DFT results

Compound  Space group  System  Method  Remark  Result  expt.
NiVSi  F4̄3m  -  rSCAN  -  cell volume per atom 13.5 Å³/atom  -
SbFeSe₃  R3  uniaxial ε_[112̄0] = +1.6%, ε⊥ = 0  SevenNet-0 (machine-learned potential)  -  E_strain 1.113 meV/atom; uniaxial stress (tension positive) 1.007 GPa  -
Sn₅Ge  Cm  -  DFT-PBE  -  cell volume per atom 35.0 Å³/atom  -
CuNiCo  C2  -  MACE-MPA-0 (machine-learned potential)  -  frequency of the lowest Γ-point optical mode (negative values denote imaginary frequencies) 112.4 cm⁻¹  -
Pb4SnS3Te2  I4mm  +1.5% biaxial strain in the (001) plane  DFT (LDA)  -  cell volume per atom 28.6 Å³/atom  -
GeSiC2  P3m1  on the lattice of SnSiC2  DFT-PBE  -  computed smallest valence-to-conduction band gap at the same k-point 2.672 eV  -
VNa₂O₃  Cmc2₁  lattice parameters set to Na₂SiO₃ values  r2SCAN0  -  computed Eg 4.13 eV  -
AlAg  R3̄m  biaxial ε∥ = +2.4%, (0001) plane  DFT-PBEsol  -  N(E) within ~0.2 eV of EF 0.356 states/eV per atom; mean Fermi speed 10.11 10⁵ m/s; E_strain 9.257 meV/atom; mean in-plane stress σ∥ (positive = tensile) 3.819 GPa  -
Ti₂ZrHfO₈  Cmm2  uniaxial [100] strain of -0.5%  DFT-r2SCAN  doubtful  effective mass of electrons 3.82 m₀  -
MoSeTe  P-6m2  -  optB88-vdW  -  computed Eg 0.39 eV  -
BiGaCu₆  P6̄m2  biaxial ε∥ = +1%, (0001) plane  AM05  -  N(E) within ~0.2 eV of EF 0.301 states/eV per atom  -
Ni₆CoMn  P4/mmm  -  DFT-PBE  -  N(E) within ~0.2 eV of EF 1.145 states/eV per atom; spin polarization near the Fermi level -62.11 %; largest local magnetic moment (spin contribution) 3.266 μB  -
WSnYbO₆  P4mm  -  DFT-r2SCAN  -  N(E) within ~0.2 eV of EF 0.641 states/eV per atom  -
cubic RuSrO₃  -  -  DFT-PBEsol  -  cell volume per atom 12.0 Å³/atom  RuSrO3 (Pnma): volume 12.08 Å³/atom (diffraction)
CuSr₂SbO₆  Fm3̄m  uniaxial [001] strain of +2%  DFT-PBEsol  -  N(E) within ~0.2 eV of EF 0.308 states/eV per atom; largest local magnetic moment (spin contribution) 0.000 μB; E_strain 0.642 meV/atom; uniaxial stress (tension positive) 0.922 GPa  -
CuI  P3m1  biaxial ε∥ = +1%, (0001) plane  PBE+D3(BJ)  -  effective mass of electrons 0.21 m₀  unstrained CuI (γ, zincblende, F-43m): electron mass 0.3 m_e